First-principles data

## V5W5Si6 (space group Cm)
GGA-PBE results
V/N: 13.9 Å^3/atom

## ordered CdSe0.875Te0.125 (space group C2/m)
r²SCAN results
V/N: 23.8 Å^3/atom

## GaSb
GGA-PBE results
V/N: 29.9 Å^3/atom

## Ru3Ga2Sb2 (space group C2/m)
GGA-PBE results
V/N: 19.1 Å^3/atom

## GeSi2 (space group P3m1), -1% strain applied along the [0001] axis
GGA-PBEsol results
V/N: 20.7 Å^3/atom

## CoNiCu (space group P3m1), +1.5% biaxial strain parallel to (10-10)
PET-OMat-S (machine-learned potential) results
V/N: 11.3 Å^3/atom

## AlAsO4 (space group I-4)
DFT-LDA results
V/N: 15.2 Å^3/atom
measured: AlAsO4 (P3121): volume 13.66 Å³/atom (diffraction)

## MnTe (space group Fm-3m)
PET-OMat-S (machine-learned potential) results
remark: not the ground state
V/N: 23.9 Å^3/atom
measured: MnTe (P63/mmc): volume 25.20 Å³/atom (diffraction)

## Li2PbTiO4 (space group I-4m2), 6 GPa
PET-OMat-S+D3(BJ) (machine-learned potential) results
V/N: 11.8 Å^3/atom

## cubic Ag2O, 2 GPa
DFT-LDA results
V/N: 16.2 Å^3/atom
measured: Ag2O (Pn-3m) at ambient pressure: volume 17.50 Å³/atom (diffraction)

## beta-Li3AsO4
GGA-PBEsol results
V/N: 10.4 Å^3/atom

## NaCl-type AgF
DFT-LDA results
V/N: 13.7 Å^3/atom
measured: volume 14.89 Å³/atom (diffraction)

## Pt2GeSi (space group Pmn21), +1.5% biaxial strain in the (010) plane
PET-MAD-S 1.6 (machine-learned potential) results
V/N: 16.0 Å^3/atom

## InGaAl2P4 (space group Pm), -0.75% strain applied along the [010] axis
r²SCAN results
V/N: 21.5 Å^3/atom

## Li8WO6 (space group R-3)
MACE-MPA-0 (machine-learned potential) results
V/N: 9.1 Å^3/atom

## LiVO2 (space group R-3m), -1% uniaxial strain along [0001]
GGA-PBEsol results
V/N: 8.2 Å^3/atom

## GaAlNP (space group P3m1), 3 GPa
GGA-PBEsol results
V/N: 15.1 Å^3/atom

## Zn3S2Se (space group P3m1), ordering with P3m1 symmetry, 33% of pairs unlike
WC results
V/N: 20.7 Å^3/atom

## ordered NiGe0.5Si0.5 (space group P2_1)
PET-MAD-S 1.6 (machine-learned potential) results
remark: doubtful: it relaxed to a cell whose proportions differ from the given one's by over 8%
V/N: 12.3 Å^3/atom

## GaAs (space group P6_3/mmc)
PET-OMat-S (machine-learned potential) results
V/N: 19.7 Å^3/atom
measured: GaAs (F-43m): volume 22.59 Å³/atom (diffraction)

## CoAg3 (space group P-6m2), +1% biaxial strain parallel to (0001)
EAM (force field) results
V/N: 15.9 Å^3/atom

## ordered AlP0.5As0.5 (space group R3m), -0.5% strain applied along the [0001] axis
MS2 results
V/N: 21.6 Å^3/atom

## ordered W0.5Mo0.5O3 (space group P4mm), -1% biaxial strain parallel to (001)
r²SCAN results
V/N: 14.0 Å^3/atom

## C40 CrSi2
PET-OMat-S+D3(BJ) (machine-learned potential) results
V/N: 11.5 Å^3/atom
measured: volume 12.02 Å³/atom (diffraction)

## BaSrMo2O6 (space group P4/mmm), -1.2% biaxial strain parallel to (001)
PET-OMat-S (machine-learned potential) results
V/N: 13.7 Å^3/atom

## ordered GaSe0.75S0.25 (space group P3m1), -2.4% biaxial strain parallel to (0001)
SevenNet-l3i5+D3(BJ) (machine-learned potential) results
V/N: 23.0 Å^3/atom

## B2 TlCl
GGA-PBEsol results
V/N: 26.7 Å^3/atom
measured: volume 29.68 Å³/atom (diffraction)

## Li2HfMoO6 (space group R-3)
SevenNet-l3i5 (machine-learned potential) results
V/N: 11.1 Å^3/atom

## BaCaZr2O6 (space group P4/mmm), P4/mmm (form 1) before relaxation
GGA-PBE results
V/N: 14.8 Å^3/atom

## Li2TaNbO6 (space group R-3)
PET-OMat-S (machine-learned potential) results
V/N: 11.0 Å^3/atom

## ordered CdS0.4Se0.6 (space group C2/m)
r²SCAN results
V/N: 22.0 Å^3/atom

## PdNi3 (space group P4/mmm), -2.4% uniaxial strain along [110]
MEAM (force field) results
V/N: 12.0 Å^3/atom